GFN1-xTB (tight binding) predicts that Si5Ge7 (C2) has a volume of 21.4 Å³ per atom.
PET-OMAD-S (machine-learned potential) gives MoPdGe (P4/nmm) (remark: without LO-TO splitting) a highest zone-center phonon frequency of 248 cm⁻¹.
PBE predicts that tin diselenide (I-42d) has a shear modulus (Hill average) of 6.08 GPa, a Young's modulus (Hill average) of 15.15 GPa, an elastic constant C11 of 17.96 GPa, an elastic constant C12 of 0.22 GPa and an elastic constant C13 of 10.94 GPa.
GLLB-SC predicts that Sr2TiSnO6 (I4/m) (remark: doubtful) has a hole mass (harmonic mean over directions) of 2.066 m_e.
PBE predicts that Nb2Pd3S8 (Pbam) (-2.25% (001) biaxial strain, out-of-plane dimension fixed) has an energy relative to the unstrained cell of 3.333 meV/atom and a mean in-plane stress, positive in tension of -1.178 GPa.
HSE06@PBE predicts that a two-dimensional (2D) nanosheet of MoWS4 has an ionization potential of 5.98 eV.
PET-MAD-S 1.6 (machine-learned potential) gives MnP-type palladium monogermanide (-2% (010) biaxial strain) a volume of 16.0 Å³ per atom. Measurements on unstrained PdGe (Pnma) find a volume of 15.75 Å³/atom (diffraction).
CHGNet 0.3.0 (machine-learned potential) gives a two-dimensional (2D) nanosheet of Ga2SeS (biaxial strain ε_∥ = +4%) (remark: without LO-TO splitting) a highest zone-center phonon frequency of 197 cm⁻¹.